First-principles data

compound, symmetry, system, experiment, functional, remark, result
HgAs₄, #19, -, -, r²SCAN, -, calculated band gap 0.8 eV
LiTe3, C2, no spin, -, r²SCAN+rVV10, -, formation energy from the elements -0.4 eV atom⁻¹
Ca₂PtInGaAs₃ (101̄0) surface, #156, -, -, r²SCAN+rVV10, -, surface energy 0.8 J/m2
PbCuScTe3, Cmcm, -, -, HSE, -, calculated min. direct gap 1.25 eV
Ti₂Fe₂Ir₂ZnSi, #166, -, -, GGA-PBEsol, -, bulk modulus 246 GPa
MgB2C2, Cmce, -, -, HSE, -, calculated min. direct gap 2.00 eV
Sr2BiI, R-3m, -, -, HSE, -, calculated min. direct gap 1.58 eV
ordered inverse spinel Mg₂SnO₄, #91, "start: r²SCAN, carriers: electrons", -, "G0W0 from r²SCAN, with spin-orbit coupling where it matters, averaged at 300 K, over all directions", -, ⟨m_e*⟩ (G₀W₀) 0.34 m_0
AlW₆O₁₅F₆, #148, -, -, r²SCAN, -, V/N 14 Å³/atom
Fe3GeTe2, P63/mmc, -, "ordered moment 1.625 μB (for Fe, saturation moment per Fe at 0 K), saturation moment per atom 0.7391 μB (2 K, vibrating-sample magnetometry)", r²SCAN, the magnetic order is undecided, maximum local magnetic moment 2.80 Bohr magnetons; saturation magnetization 0.68 T; modulus of the electron spin polarization P(E_F) 28 %; energy change from FM to the most stable non-FM ordering 4 meV per magnetic atom
HfRhBi (111) surface, #62, -, -, r²SCAN+rVV10, -, work function 4.0 eV
BeGeN2, Pmc21, -, -, r²SCAN, -, "κ_lat along the a axis at 300 K from the phonon Boltzmann equation in r2SCAN 127.39 W m-1 K-1; component of the lattice thermal conductivity tensor along b at 300 K (DFT-r2SCAN, BTE) 64.32 W m-1 K-1; r2SCAN BTE lattice thermal conductivity along c at 300 K 68.83 W m-1 K-1; phonon mean free path at which the normalized cumulative κ_L reaches 0.5 (BTE with r2SCAN, T = 300 K) 194.8 nm; r2SCAN-BTE orientationally averaged lattice thermal conductivity at 300 K in the isotopically pure limit 109.13 W m-1 K-1; Γ_4ph/Γ_total of heat-carrying phonons at 300 K (r2SCAN, BTE) 1.0 %"
Li2Sr2Ca2Ge2Te4Se3, R-3m, -, -, HSE, -, calculated band gap 1.9 eV
TiO(SeO₃), #19, -, -, r²SCAN+rVV10, -, shear modulus μ 29 GPa; elastic modulus 72 GPa
InSbS₃, #62, -, -, r²SCAN+rVV10, -, formation energy from the elements -0.6 eV atom⁻¹
CoNi₂Si₆, #164, -, -, r²SCAN, -, formation energy from the elements -0.4 eV atom⁻¹